Crystal  Space group  observed  Theory  Result
CsIO<sub>3</sub>  R3m  band gap = 4.2 eV (powder)  DFT-HSE06  computed bandgap 4.30 eV
Mn<sub>3</sub>Sb<sub>2</sub>  P4<sub>2</sub>/nmc  -  DFT-HSE06  computed bandgap 1.14 eV
beta-BaCu<sub>4</sub>S<sub>3</sub>  -  -  DFT-HSE06  computed bandgap 1.62 eV
Zn2TeSe  R3m  -  r2SCAN+rVV10  total magnetic moment per atom 0.00 μ_B/atom